Calculated properties

- CuAlF4 (#14): DFT-HSE06 average volume per atom 13.5 Å3/atom
- CsB4H (#139): r2SCAN+rVV10 average volume per atom 13.3 Å3/atom
- NiHg (Pm-3m): DFT-r2SCAN average volume per atom 15.1 Å3/atom; vs experimental value: NiHg (P4/mmm): volume = 13.99 Å³/atom (diffraction)
- Nb4N5 (#71): DFT-r2SCAN average volume per atom 10.6 Å3/atom; vs experimental value: Nb4N5 (I4/m): volume = 11.28 Å³/atom (diffraction)